Simulation summary

1. AgIn2AsS2 (Cm, #8): r2SCAN+rVV10 volume 25.6 Å3/atom
2. V2NH (P-3m1, #164): r2SCAN largest atomic magnetic moment 0.52 μ_B, saturation magnetisation μ_0M_s 0.00 T, magnitude of the spin polarisation P at the Fermi energy 0.00 %, min(E_non-FM) − EFM -7 meV per magnetic atom
3. ordered Mg0.8Zn0.2Se (I-4, #82), temperature: 600, bands: hse06, carriers: electrons, doping: 19: phonons at Γ and the response to a field (r2SCAN+rVV10) static dielectric constant εs (AMSET input) 7.1, polar phonon effective energy ħω_eff 39 meV
4. Ta-Os compound Ta8Os (I4/mmm, #139), (301) slab: r2SCAN+rVV10 work function 4.84 eV
5. γ-TiAl (P4/mmm, #123), (100) slab: r2SCAN work function 4.37 eV
6. Er6Ga2Al (Immm): r2SCAN+rVV10 avg. imaginary dielectric constant from band-to-band transitions (800–2500 nm) 37.9, volume-normalized absorption cross-section of a small spherical particle in water, averaged over λ = 700–1350 nm 4.9 μm² per μm³, volume-normalized absorption cross-section of a small spherical particle in water, averaged over λ = 400–700 nm 19.5 μm² per μm³
7. NaSmTe2 (sodium samarium telluride) (R-3m, #166): DD-r2SCANH (remark: 4f levels left out) energy by which the lowest direct gap exceeds the band gap with the DD-r2SCANH functional 1.05 eV
8. Al2Te3 (aluminum telluride) (Cc, #9): a thermal average over PBEsol's bands (fitted to HSE06's, with spin-orbit coupling) valence-band conductivity effective mass based on HSE06 bands 0.682 m0
9. Sr6CeO8 (strontium cerium oxide) (Fm-3m, #225): HSE06 calculated energy gap 4.70 eV
10. Ti8C4N (R-3m): isotropic Eliashberg theory in r2SCAN Tc from the isotropic Eliashberg equations using r2SCAN with any SOC correction applied 0.0 K
11. Ho2Re2C3 (holmium rhenium carbide) (C2/m, #12): PBEsol volume 13.7 Å3/atom
12. Sr2BiO4 (strontium bismuth oxide) (Pbam, #55): r2SCAN minimum plasma frequency over polarization directions 1.20 eV, Ep,mid/Ep,max of the three principal plasma energies 0.53, integrated solar absorptance A_sol of an optically flat surface 83 %, T_vis (daylight, 10 nm thick film) 87 %, localized surface plasmon resonance quality factor −ε1/ε2 at 633 nm 0.00, R at 633 nm 14 %
13. L10 MnGa, wavelength: 633, thickness: 10: r2SCAN CIELAB yellow-blue coordinate b* 3, chroma √(a*² + b*²) 3, integrated solar absorptance A_sol of an optically flat surface 43 %, T_vis (daylight, 10 nm thick film) 25 %, hyperbolic bandwidth 0.00 eV, variation of reflectance R with polarisation at 633 nm 3 points
14. ScNi2Si2 (scandium nickel silicide) (I4/mmm, #139), (104) slab, nonmagnetic calculation: r2SCAN specific surface energy 1.76 J/m2
15. HfVO4 (hafnium vanadium oxide) (P2/c, #13), temperature: 300: Boltzmann equation in the hybrid HSE06 (remark: without scattering by spins) orientation-averaged phonon thermal conductivity at 300 K calculated with the HSE06 hybrid functional 8.42 W/mK, κL along the lowest-κ direction at 300 K (HSE06, BTE) 6.20 W/mK, HSE06 Boltzmann-transport lattice thermal conductivity anisotropy (highest/lowest direction) at 300 K 1.61
16. La-Hg compound LaHg2 (P6/mmm, #191): r2SCAN modulus of rigidity (G) 25 GPa, Young's modulus E 66 GPa
17. HgHfS2 (mercury hafnium sulfide) (R-3m, #166): r2SCAN+D4 E_f -1.33 eV per atom
18. Ac3SnSe2 (actinium tin selenide) (P-3m1, #164): r2SCAN+rVV10 bulk modulus B 55 GPa
19. CaGd4ON4 (I4/m, #87): r2SCAN E_f -2.03 eV per atom
20. Ca2HgZnS4 (calcium mercury zinc sulfide) (I-42m, #121): HSE06 total magnetic moment per atom 0.00 μ_B/atom
21. Nd4ZnTe3 (neodymium zinc telluride) (Pm-3m, #221): r2SCAN+rVV10, from the optical spectrum free-carrier plasma energy 2.61 eV
22. Sc2NiAs (scandium nickel arsenide) (P2_1/m, #11): r2SCAN+rVV10 mass per unit volume 5.28 g/cm³, energy relative to competing phases 58 meV per atom, cohesive energy Ec 5.08 eV per atom, N(EF) 0.31 per eV per atom
23. Mn-Ir compound MnIr2 (Cm, #8): r2SCAN, from the optical spectrum free-carrier plasma energy 3.53 eV
24. Ti3SiN2 (P63/mmc): G₀W₀@r2SCAN excited-electron lifetime at 2 eV from one-shot GW 3.8 fs, G0W0 electron inelastic mean free path at 2 eV 0.79 nm, G0W0 electron inelastic mean free path at 5 eV 0.3 nm, inelastic lifetime τ of 2 eV holes in the G0W0 approximation 6.0 fs, inelastic mean free path (IMFP) of 2 eV holes from G₀W₀ 3.1 nm
25. Ba2OTe (P4/nmm, #129): r2SCAN+rVV10 mass per unit volume 5.46 g/cm³, energy relative to competing phases -47 meV per atom, cohesive energy Ec 4.95 eV per atom
26. CdAl4O7 (cadmium aluminum oxide) (C2/c, #15): Boltzmann equation in r2SCAN relative coherence contribution to the lattice thermal conductivity at 300 K (BTE, r2SCAN) 7.09 %, ratio of maximum to minimum directional lattice thermal conductivity at 300 K from the Boltzmann transport equation with the r2SCAN functional 1.41, minimum over directions of the r2SCAN lattice thermal conductivity (LTC) at 300 K 7.28 W/mK, mean relative spectral width of the phonon modes at 300 K from Boltzmann transport theory at the r²SCAN level 1.23 %, isotropic average of the lattice thermal conductivity tensor at 300 K (Boltzmann transport, r2SCAN meta-GGA) 8.32 W/mK
27. Sc2NiS (Cmcm): r2SCAN+rVV10 calculated energy gap 0.00 eV
28. SrIn2P2 (strontium indium phosphide) (P6_3/mmc, #194): r2SCAN lattice thermal conductivity along the most conductive direction at 300 K (BTE, r2SCAN) 7.95 W/mK, directionally averaged lattice thermal conductivity κl at 300 K for a monoisotopic composition (Peierls–Boltzmann equation, r2SCAN) 7.10 W/mK, four-phonon (4ph) share of scattering among the phonons responsible for heat transport at 300 K from the Peierls–Boltzmann equation in r2SCAN 7.0 %, phonon MFP at 50% of cumulative κL at 300 K from the Boltzmann transport equation with r2SCAN 60.5 nm, lattice thermal conductivity along the a axis at 300 K from the Boltzmann transport equation with r2SCAN 7.95 W/mK, lattice thermal cond. κ_latt ∥ b (T = 300 K, r2SCAN, Boltzmann eq.) 7.95 W/mK
29. Rh2TiGe (rhodium titanium germanide) (I4/mmm, #139): r2SCAN modulus of rigidity (G) 79 GPa, Young's modulus E 211 GPa
30. spinel CoCr2O4 (Fd-3m, #227): HSE06 calculated smallest valence-to-conduction band separation at the same k-point 3.86 eV [lab value: band gap 2.5 eV (single crystal, 10 K, optical conductivity onset from reflectivity)]
31. ScGa(BO3)2 (R-3, #148), temperature: 300: Boltzmann equation in PET-MAD, on a structure that the potential relaxed and DFT didn't fractional contribution of the wave-like channel to κph at T = 300 K from the BTE using a machine-learning potential (MLP) 3.00 %, relative contribution of four-phonon processes to the scattering of heat-carrying modes at 300 K, from the Boltzmann transport equation with a machine-learned potential 3.0 %, κ-weighted median phonon MFP (MLIP, BTE, 300 K) 35.0 nm, aa component of the lattice thermal conductivity tensor at 300 K (phonon Boltzmann equation, ML interatomic potential) 13.63 W/mK, κph,b (300 K, MLIP + BTE) 13.63 W/mK, lattice thermal conductivity along the c axis at 300 K (BTE, MLIP) 12.50 W/mK
32. rock-salt SrO: r2SCAN mass per unit volume 5.01 g/cm³, energy relative to competing phases -830 meV per atom, cohesive energy Ec 5.29 eV per atom [lab value: density 4.9 g/cm³, cohesive energy 5.205 eV per atom]